Calculated properties

Formula & Symmetry & Case & Theory & Volume per atom [Å3/atom] & experiment \\
\hline
TaWGeSi₃ & P4mm & -0.8% biaxial strain in the (100) plane & PET-MAD-S 1.6 (machine-learned potential) & 14.1 & - \\
hexagonal diamond Si & P63/mmc & - & r2SCANh & 20.1 & Si (Fd-3m): volume = 20.02 Å³/atom (298 K, diffraction) \\
PNO & I212121 & - & BEEF-vdW & 12.7 & - \\
InAlPAs & Pmm2 & - & DFT (r2SCAN) & 24.1 & - \\